DFT results

[DFT (PBE)] CaSrTi2O6 (space group P4mm) (remark: without LO-TO splitting): maximum zone-center phonon frequency (no LO-TO splitting) = 802 cm⁻¹
[rSCAN] Bi2InGaO6 (space group P-6m2) (remark: doubtful: it includes the strain energy of another functional's geometry): formation energy = -1.5 eV per atom
[DFT (PBEsol)] beta-pyrochlore CsW2O6, (001) in-plane biaxial strain of -4.5%, no out-of-plane cell relaxation: mean nearest-neighbour (NN) spacing = 2.027 Å, shortest O nearest-neighbour distance = 1.895 Å, maximum distance from O to its first-shell neighbors = 1.901 Å
[PET-OMAD-S (machine-learned potential)] RbKH2 (space group P4/mmm): formation energy = -0.2 eV per atom
[BLYP] V4CN3 (space group Cmmm) (remark: doubtful: it includes the strain energy of another functional's geometry): formation energy = -0.8 eV per atom
[DFT-LDA] ZrCo6Ge3Si3 (space group P-6m2), -0.8% uniaxial strain parallel to [1-100]: theoretical E_gap = 0.0 eV
[PW91] Cd4SSeTe2 (space group Pm) (remark: doubtful: the gap is so narrow that the bands may be inverted): effective mass of electrons = 0.05 mₑ
[DFT (PBE)] NiO, sheet, -1.6% uniaxial strain in its plane, at right angles to a shortest lattice vector: mean nearest-neighbour (NN) spacing = 1.911 Å, height difference Δz between the highest and lowest atoms = 0.000 Å, shortest O nearest-neighbour distance = 1.911 Å, maximum distance from O to its first-shell neighbors = 1.911 Å, in-plane strain perpendicular to the loading direction = 0.830 %
[MACE-MPA-0+D3(BJ) (machine-learned potential)] HfZrS4 (space group P-3m1), +1.6% (0001) biaxial strain: strain energy = 6.106 meV per atom, mean in-plane normal stress in the tension-positive convention = 2.687 GPa
[DFT (PBE)] MgCuPCl (space group P4/mmm): mean atomic volume = 18 Å^3/atom
[PBE+D3(BJ)] Al3B3N4Sb2 (space group P3m1) (remark: doubtful: the cell may not be fully relaxed): mean atomic volume = 19 Å^3/atom
[DFT (PBE)] Pt2ZrTiS8, sheet, on the lattice of Hf2ZrTiS8: hole effective mass mh* harmonically averaged over directions = 0.337 mₑ
[DFT (PBEsol)] Pb2TiSnO6 (space group P4/mmm): mean atomic volume = 13 Å^3/atom
[DFT-LDA] CaCo2O4 (space group Fd-3m) (remark: doubtful: it includes the strain energy of another functional's geometry): formation energy = -1.9 eV per atom
[DFT (PBEsol)] HfSSe, sheet, biaxial strain ε∥ = +1.6% (remark: doubtful): electron affinity (EA) = 5.0 eV
[DFT (PBEsol)] In2Ga2As3Sb (space group Pm): formation energy = -0.2 eV per atom
[PET-OMat-S (machine-learned potential)] Ti2PdNiSi4 (space group Pm), +1.2% uniaxial strain parallel to [001]: mean atomic volume = 14 Å^3/atom
[DFT-LDA] Ge2SeTe (space group P4/mmm), under an applied pressure of 1.5 GPa (remark: without LO-TO splitting): maximum zone-center phonon frequency (no LO-TO splitting) = 112 cm⁻¹
[DFT-LDA] In4ScAlAs5N (space group P3m1) (remark: doubtful: it includes the strain energy of another functional's geometry): formation energy = -0.3 eV per atom
[MACE-MPA-0 (machine-learned potential)] Fe2PdNi (space group P4/mmm): C44 = 101.4 GPa, VRH Poisson's ratio = 0.309
[PET-OMAD-S (machine-learned potential)] SnGeSe2, sheet, biaxial strain ε∥ = +2%: minimum optical phonon frequency ω_min at the Γ point (imaginary modes negative) = 59.43 cm⁻¹
[rSCAN] MoSSe, sheet, biaxial strain ε∥ = +2%: hole effective mass mh* harmonically averaged over directions = 2.170 mₑ, strain energy = 11.35 meV per atom, average in-plane stress (tensile positive) = 2.949 N/m
[DFT (PBEsol)] FeCoGa2 (space group P4/mmm), -1.2% uniaxial strain parallel to [110]: average lateral strain = 0.346 %
[SCAN] rock-salt lithium iodide: mean atomic volume = 27 Å^3/atom [lab value: volume = 27.00 Å³/atom (diffraction)]
[GFN1-xTB (tight binding)] SiGe (space group Cm), +1% (001) biaxial strain: strain energy = 2.196 meV per atom, mean in-plane normal stress in the tension-positive convention = 1.490 GPa
[RPBE] body-centered cubic vanadium, under an applied pressure of 6 GPa: mean atomic volume = 13 Å^3/atom [lab value: V (Im-3m) at ambient pressure: volume = 13.73 Å³/atom (diffraction)]
[LAK] hexagonal diamond Sn (space group P63/mmc): mean density of states in a window of roughly ±0.2 eV centred on EF = 0.023 states/eV per atom
[PET-OMAD-S (machine-learned potential)] B2 RuTa (space group Pm-3m) (remark: doubtful: the cell is unstable against strain in DFT): shear modulus (VRH average) = 31.58 GPa, VRH Young's modulus = 91.05 GPa, C11 = 265.3 GPa, C12 = 257.4 GPa, C44 = 87.31 GPa, VRH Poisson's ratio = 0.442 [lab value: RuTa (L1_0, P4/mmm): Young's modulus = 250 GPa]
[DFT (PBE)] hexagonal-diamond Ge (space group P63/mmc), +1.2% shear strain between [11-20] and [0001] (remark: without LO-TO splitting): maximum zone-center phonon frequency (no LO-TO splitting) = 283 cm⁻¹ [lab value: unstrained Ge (4-layer polytype, P63/mmc): highest zone-centre phonon = 299 cm⁻¹ (powder, Raman)]
[rev-vdW-DF2] Ge2Sc2Te5 (space group P-3m1): mean atomic volume = 29 Å^3/atom
[DFT (PBEsol)] Ga3Al2Sb5 (space group Imm2): mean atomic volume = 29 Å^3/atom
[HSE06 hybrid DFT] CuWS4 (space group P-1): theoretical E_gap = 0.0 eV